Computed values

intermetallic MgZrPd2 [Cmmm, No. 65], +4.5% biaxial strain in the (100) plane / LDA / electronic density of states near the Fermi level (within about 0.2 eV): 0.752 states/eV per atom
gray As, at 2 GPa / rVV10 / electronic density of states near the Fermi level (within about 0.2 eV): 0.087 states/eV per atom
BSb2Sc4 [I4/mmm, No. 139], -3% biaxial strain in the (100) plane / N12 / electronic density of states near the Fermi level (within about 0.2 eV): 0.651 states/eV per atom / strain energy: 27.46 meV per atom / average of the two in-plane principal stresses (tension taken as positive): -7.414 GPa
L10 FeNi, +3.38% shear strain between [100] and [001] / OFR2 / electronic density of states near the Fermi level (within about 0.2 eV): 0.589 states/eV per atom / ⟨v_F⟩: 4.985 10⁵ m/s / spin polarization near the Fermi level: -43.53 % / maximum local spin moment: 2.653 μ_B / strain energy: 5.718 meV per atom / shear stress component: 4.602 GPa [experiment: unstrained Fe0.5Ni0.5 (alloy, Fm-3m): ordered moment = 2.6 μB (for Fe, neutron diffraction and magnetometry)]
WAs [Pnma], +2% biaxial strain in the (001) plane / GGA-PBEsol / electronic density of states near the Fermi level (within about 0.2 eV): 0.456 states/eV per atom / strain energy: 9.366 meV per atom / average of the two in-plane principal stresses (tension taken as positive): 4.521 GPa
FeSe [P63/mmc] / GGA-PBEsol / electronic density of states near the Fermi level (within about 0.2 eV): 1.066 states/eV per atom / ⟨v_F⟩: 2.848 10⁵ m/s / spin polarization near the Fermi level: -39.20 % / maximum local spin moment: 2.011 μ_B
intermetallic AlNi [C2/m, No. 12], +1.5% biaxial strain in the (001) plane / MS-B86bl / electronic density of states near the Fermi level (within about 0.2 eV): 0.407 states/eV per atom
intermetallic Fe2Ni [P-3m1, No. 164] / r²SCAN / electronic density of states near the Fermi level (within about 0.2 eV): 1.048 states/eV per atom / spin polarization near the Fermi level: -71.73 % / maximum local spin moment: 3.085 μ_B
MgNb2B6 [P6/mmm] / HSE / electronic density of states near the Fermi level (within about 0.2 eV): 0.126 states/eV per atom
Mn4CuGaC2 (manganese copper gallium carbide) [P-6m2, No. 187] / GGA-PBEsol / electronic density of states near the Fermi level (within about 0.2 eV): 0.537 states/eV per atom / spin polarization near the Fermi level: -15.00 % / maximum local spin moment: 2.242 μ_B
Sc4Bi3Se (scandium bismuth selenide) [Cmmm, No. 65], at 1.5 GPa / mBEEF / electronic density of states near the Fermi level (within about 0.2 eV): 0.350 states/eV per atom
AlCo3Ge2Hf2W [Pm, No. 6] / GGA-PBEsol / electronic density of states near the Fermi level (within about 0.2 eV): 0.613 states/eV per atom
Ni4IrPdGe2 (nickel iridium palladium germanide) [P-4m2, No. 115] / GGA-PBEsol / electronic density of states near the Fermi level (within about 0.2 eV): 1.012 states/eV per atom
intermetallic CoPd5 [C2/m, No. 12] / r2SCAN+SOC / electronic density of states near the Fermi level (within about 0.2 eV): 1.006 states/eV per atom / maximum local spin moment: 2.313 μ_B / maximum absolute m_orb over all atomic sites: 0.091 μ_B
intermetallic TaRhAu [I4mm, No. 107], -3.6% biaxial strain in the (001) plane / r²SCAN / electronic density of states near the Fermi level (within about 0.2 eV): 0.551 states/eV per atom / ⟨v_F⟩: 4.097 10⁵ m/s / strain energy: 50.93 meV per atom / average of the two in-plane principal stresses (tension taken as positive): -13.55 GPa
intermetallic CaIr2In7 [I4/mmm, No. 139] / r2SCAN+rVV10+SOC / electronic density of states near the Fermi level (within about 0.2 eV): 0.508 states/eV per atom
Lu2GaSi2 (lutetium gallium silicide) [Immm, No. 71] / r2SCAN+SOC / electronic density of states near the Fermi level (within about 0.2 eV): 0.384 states/eV per atom
NbMoS4 (niobium molybdenum sulfide) [R3m, No. 160] / GFN1-xTB (tight binding) (remark: doubtful: it relaxed to a cell whose proportions differ from the given one's by over 8%) / electronic density of states near the Fermi level (within about 0.2 eV): 0.748 states/eV per atom
Ge3Te4 [R-3m, No. 166], at 4 GPa / rev-vdW-DF2 / electronic density of states near the Fermi level (within about 0.2 eV): 0.510 states/eV per atom
intermetallic Fe4Pt3Ni2 [C2/m, No. 12], on the lattice of Fe4Pt3Pd2 / BEEF-vdW / electronic density of states near the Fermi level (within about 0.2 eV): 0.788 states/eV per atom / spin polarization near the Fermi level: -61.92 % / maximum local spin moment: 2.957 μ_B
Sr2Pt4AgSb3 (strontium platinum silver antimonide) [P-4m2, No. 115] / SCAN (remark: doubtful) / electronic density of states near the Fermi level (within about 0.2 eV): 0.367 states/eV per atom
intermetallic Rh5Ag [Cmmm, No. 65] / r2SCAN+rVV10 / electronic density of states near the Fermi level (within about 0.2 eV): 1.642 states/eV per atom
V4CrRu3 [P4/mmm], on the lattice of V4CrFe3 / rMS-RPBEl / electronic density of states near the Fermi level (within about 0.2 eV): 0.869 states/eV per atom
Sc6O (scandium oxide) [P-31m, No. 162] / WC / electronic density of states near the Fermi level (within about 0.2 eV): 1.540 states/eV per atom
intermetallic Au2InGa2 [P63/mmc, No. 194] / LAK / electronic density of states near the Fermi level (within about 0.2 eV): 0.302 states/eV per atom
Cs2Cd2AsBi [P4mm] / TM / electronic density of states near the Fermi level (within about 0.2 eV): 0.072 states/eV per atom
Hf6CoS2 (hafnium cobalt sulfide) [P-62m, No. 189] / WC / electronic density of states near the Fermi level (within about 0.2 eV): 0.556 states/eV per atom
LiMnAs [P4/nmm] / LDA (remark: not the ground state) / electronic density of states near the Fermi level (within about 0.2 eV): 0.580 states/eV per atom / spin polarization near the Fermi level: -29.47 % / maximum local spin moment: 1.520 μ_B / magnetocrystalline anisotropy energy (MAE, easy axis positive): 0.069 meV per atom / MAE density (easy axis if positive): 0.736 MJ/m³ / m_L (most magnetic element): 0.049 μ_B [experiment: LiMnAs (tetragonal, antiferromagnetic, P4/nmm): ordered moment = 3.72 μB (for Mn, 1.6 K, neutron powder diffraction)]
Ti2InN (titanium indium nitride) [R3m, No. 160], -3% biaxial strain in the (11-20) plane / HLE17 / electronic density of states near the Fermi level (within about 0.2 eV): 0.635 states/eV per atom / ⟨v_F⟩: 2.316 10⁵ m/s
L12 AgCu3 / WC / electronic density of states near the Fermi level (within about 0.2 eV): 0.300 states/eV per atom / VRH shear modulus G: 49.93 GPa / Young's modulus (Voigt–Reuss–Hill average): 135.3 GPa / stiffness matrix element C11: 184.5 GPa / stiffness matrix element C12: 141.2 GPa / stiffness matrix element C44: 86.47 GPa
H-phase AlCTi2, -2% uniaxial strain along [0001] / r²SCAN / electronic density of states near the Fermi level (within about 0.2 eV): 0.318 states/eV per atom / strain energy: 4.869 meV per atom / uniaxial stress (+ tensile, − compressive): -5.679 GPa
Cu2Au3Ge (copper gold germanide) [Cmmm, No. 65] / r²SCAN / electronic density of states near the Fermi level (within about 0.2 eV): 0.274 states/eV per atom